DFT results

compound & symmetry & case & functional & volume [Å³ per atom] & measured \\
\hline
GeSi$_{3}$ & P$\bar{4}$m2 & - & Tersoff (force field) & 21 & - \\
Ca$_{2}$MgNAs & P4/mmm & - & LDA & 18 & - \\
Cs$_{2}$PoI$_{6}$ & I4/m & under biaxial strain of +1.5% in the (001) plane & PET-MAD-S 1.6 (machine-learned potential) & 48 & unstrained Cs2PoI6 (Fm-3m): volume = 45.52 Å³/atom (diffraction) \\
Y6In3PN2 & C2/m & - & HSE06 & 23 & - \\